PET-OMat-S+D3(BJ) (machine-learned potential) gives HgZn3Se4 (space group Pm, no. 6) a Voigt–Reuss–Hill shear modulus of 21.82 GPa and a modulus of elasticity (Hill average) of 58.16 GPa.

DFT-PBE gives GaAlN2 (space group R3m) (on the lattice of InAlN2) a Voigt–Reuss–Hill shear modulus of 90.81 GPa, a modulus of elasticity (Hill average) of 198.2 GPa, a stiffness matrix element C11 of 225.5 GPa, a stiffness matrix element C12 of 25.14 GPa and a stiffness matrix element C13 of 3.30 GPa.

SevenNet-0 (machine-learned potential) gives Al2FeRu (space group P4/mmm, no. 123) a Voigt–Reuss–Hill shear modulus of 69.97 GPa, a modulus of elasticity (Hill average) of 180.8 GPa, a stiffness matrix element C11 of 185.0 GPa, a stiffness matrix element C12 of 116.2 GPa, a stiffness matrix element C13 of 121.6 GPa and a stiffness matrix element C33 of 219.9 GPa.

PET-MAD-S 1.6 (machine-learned potential) predicts that W3TaSi8 (space group C2/m, no. 12) has a Voigt–Reuss–Hill shear modulus of 166.2 GPa and a modulus of elasticity (Hill average) of 385.2 GPa.

MACE-MPA-0 (machine-learned potential) gives PbBiO2 (space group P63/mmc, no. 194) a Voigt–Reuss–Hill shear modulus of 27.15 GPa, a modulus of elasticity (Hill average) of 72.11 GPa, a stiffness matrix element C11 of 84.58 GPa, a stiffness matrix element C12 of 42.47 GPa, a stiffness matrix element C13 of 52.63 GPa and a stiffness matrix element C33 of 229.2 GPa.

DFT (LDA) predicts that Zn2PBr (space group R3m) has a Voigt–Reuss–Hill shear modulus of 17.15 GPa, a modulus of elasticity (Hill average) of 45.79 GPa, a stiffness matrix element C11 of 107.0 GPa, a stiffness matrix element C12 of 52.55 GPa, a stiffness matrix element C13 of 17.01 GPa and a stiffness matrix element C33 of 61.18 GPa.

As measured, Fe (Fm-3m) has a Young's modulus of 120 GPa (austenite (fcc), 1185 K, dynamic technique), a C11 of 154 GPa (γ (fcc), single crystal, 1428 K, adiabatic, approximate), a C12 of 122 GPa (γ (fcc), single crystal, 1428 K, adiabatic, approximate) and a C44 of 77 GPa (fcc, 1428 K). As measured, Fe (bcc, Im-3m) has a shear modulus of 81.6 GPa. As measured, Fe (α, bcc, Im-3m) has a Poisson's ratio of 0.28. EAM (force field) gives fcc Fe (space group Fm-3m, no. 225) (remark: not the ground state) a Voigt–Reuss–Hill shear modulus of 28.67 GPa, a modulus of elasticity (Hill average) of 78.59 GPa, a stiffness matrix element C11 of 105.6 GPa, a stiffness matrix element C12 of 98.76 GPa, a stiffness matrix element C44 of 80.00 GPa and a polycrystalline Poisson's ratio ν (Hill average) of 0.370.

SevenNet-0 (machine-learned potential) predicts that NiRu3Si4 (space group Pm, no. 6) has a Voigt–Reuss–Hill shear modulus of 58.44 GPa and a modulus of elasticity (Hill average) of 158.7 GPa.

Experimentally, SrTiO3 (Pm-3m) has a shear modulus of 117 GPa (perovskite, isotropic aggregate), a Young's modulus of 285 GPa, a C11 of 316 GPa (cubic perovskite), a C12 of 102 GPa (single crystal) and a C44 of 123 GPa (cubic, single crystal). DFT-PBE gives cubic SrTiO3 (space group Pm-3m) a Voigt–Reuss–Hill shear modulus of 118.3 GPa, a modulus of elasticity (Hill average) of 291.3 GPa, a stiffness matrix element C11 of 334.7 GPa, a stiffness matrix element C12 of 103.1 GPa and a stiffness matrix element C44 of 120.1 GPa.

DFT-PBEsol predicts that cubic perovskite NbSrO3 has a Voigt–Reuss–Hill shear modulus of 85.71 GPa, a modulus of elasticity (Hill average) of 223.5 GPa, a stiffness matrix element C11 of 376.6 GPa, a stiffness matrix element C12 of 96.45 GPa, a stiffness matrix element C44 of 61.01 GPa and a polycrystalline Poisson's ratio ν (Hill average) of 0.304.

PET-OMat-S (machine-learned potential) gives Ag5MgP (space group P4/mmm, no. 123) a Voigt–Reuss–Hill shear modulus of 21.75 GPa, a modulus of elasticity (Hill average) of 59.55 GPa, a stiffness matrix element C11 of 105.4 GPa, a stiffness matrix element C12 of 54.71 GPa, a stiffness matrix element C13 of 65.95 GPa and a stiffness matrix element C33 of 99.12 GPa.

MACE-MPA-0 (machine-learned potential) predicts that CrInO3 (space group Pna21, no. 33) has a Voigt–Reuss–Hill shear modulus of 78.49 GPa, a modulus of elasticity (Hill average) of 205.2 GPa, a polycrystalline Poisson's ratio ν (Hill average) of 0.307, a longitudinal wave speed cL in a polycrystal of 6.626 km s⁻¹, a transverse sound velocity vt of the polycrystalline aggregate of 3.497 km s⁻¹ and a θD from the mean sound velocity of 521.6 K.

SevenNet-l3i5 (machine-learned potential) predicts that Al3GaZn2O8 (space group Cm, no. 8) has a Voigt–Reuss–Hill shear modulus of 65.61 GPa and a modulus of elasticity (Hill average) of 175.8 GPa.

r²SCAN+D3(BJ)-ATM gives TiZrS4 (space group P-3m1, no. 164) a Voigt–Reuss–Hill shear modulus of 26.81 GPa, a modulus of elasticity (Hill average) of 65.15 GPa, a stiffness matrix element C11 of 145.9 GPa, a stiffness matrix element C12 of 29.44 GPa and a stiffness matrix element C13 of 8.16 GPa.

DFT-PBEsol predicts that CuCs2AsF6 (space group P4/mmm, no. 123) (remark: doubtful) has a Voigt–Reuss–Hill shear modulus of 17.39 GPa, a modulus of elasticity (Hill average) of 45.27 GPa, a stiffness matrix element C11 of 94.89 GPa, a stiffness matrix element C12 of 58.08 GPa, a stiffness matrix element C13 of 24.79 GPa and a stiffness matrix element C33 of 28.27 GPa.

DFT-r2SCAN gives BiCo2Ti (space group Fm-3m, no. 225) (remark: doubtful: the cell is unstable against strain in DFT) a Voigt–Reuss–Hill shear modulus of 55.92 GPa, a modulus of elasticity (Hill average) of 147.8 GPa, a stiffness matrix element C11 of 191.8 GPa, a stiffness matrix element C12 of 111.5 GPa, a stiffness matrix element C44 of 69.79 GPa and a polycrystalline Poisson's ratio ν (Hill average) of 0.322.